Simulation summary

[r2SCAN] orthorhombic Ni3Au2Ga in Cmmm, orthorhombic: density = 13.29 g/cm³, mean distance to the nearest neighbour = 2.527 Å, lattice constant a = 4.019 Å, lattice constant b = 11.73 Å, lattice constant c = 3.391 Å, mean distance from the Au site to its 12 nearest neighbours = 2.696 Å
[r2SCAN0] rhombohedral NaInO2 (sodium indate) in R-3m, rhombohedral: calculated band gap = 4.72 eV [expt.: band gap 3.9 eV (rhombohedral delafossite, powder, diffuse reflectance spectroscopy)]
[r2SCAN] cubic Ge2MnReO6 in Fm-3m, cubic (remark: doubtful): formation energy = -1.13 eV per atom
[PBEsol] monoclinic Ba3Ga4Ge2 in C2/m, monoclinic: formation energy = -0.55 eV per atom